{"compound": "In₂AgZnZr₂", "space_group": "P6̄m2, no. 187", "method": "HISS", "computed band gap [eV]": 0.00}
{"compound": "Cr₂NbSi", "space_group": "Ama2, no. 40", "system": "on the lattice of Ta2NbSi", "method": "AM05", "magnetic moment [Bohr magnetons per atom]": 0.00}
{"compound": "TaLaBa₂O₆", "space_group": "R3̄, no. 148", "system": "+2.4% biaxial strain in the (10-10) plane, other dimensions held", "method": "hybrid DFT (HSE06)", "remark": "without LO-TO splitting", "maximum zone-center phonon frequency (no LO-TO splitting) [cm⁻¹]": 754}
{"compound": "Ta2TiIr", "space_group": "Fm-3m", "method": "r²SCAN+SOC", "atomic volume [Å³/atom]": 16.2}
{"compound": "CrPdFe2Ni2", "space_group": "Imm2", "method": "HSEsol", "remark": "not the ground state", "computed band gap [eV]": 0.00}
{"compound": "NaCl-type gallium nitride", "method": "PET-OMat-S+D3(BJ) (machine-learned potential)", "atomic volume [Å³/atom]": 9.5, "measured": "GaN (P63mc): volume 11.52 Å³/atom (diffraction)"}
{"compound": "CaSrGe₂TeS₃", "space_group": "Pm, no. 6", "method": "r²SCAN+rVV10", "hole effective mass m_h* harmonically averaged over directions [m_e]": 1.145}
{"compound": "In₂S₂BrI", "space_group": "Pmm2, no. 25", "method": "rVV10", "atomic volume [Å³/atom]": 29.1}
{"compound": "Mo₂HfN", "space_group": "Cmmm, no. 65", "method": "BLYP", "electronic density of states near the Fermi level (within about 0.2 eV) [states/eV per atom]": 0.838, "mean magnitude of the group velocity on the Fermi surface [10⁵ m/s]": 3.325}
{"compound": "Pt₃Ti₅", "space_group": "P4̄m2, no. 115", "method": "PET-MAD-S 1.6 (machine-learned potential)", "Voigt–Reuss–Hill shear modulus [GPa]": 73.46, "Hill Young's modulus E_H [GPa]": 192.4, "elastic stiffness coefficient c11 [GPa]": 283.1, "elastic stiffness coefficient c12 [GPa]": 105.3, "elastic stiffness coefficient c13 [GPa]": 110.7, "elastic stiffness coefficient c33 [GPa]": 298.6}
{"compound": "Ga₃BP₄", "space_group": "P4̄m2, no. 115", "method": "DFT-PBEsol", "formation energy [eV per atom]": -0.26}
{"compound": "Al₃Pd₂Co", "space_group": "P4/mmm, no. 123", "method": "DFT (LDA)", "atomic volume [Å³/atom]": 12.9}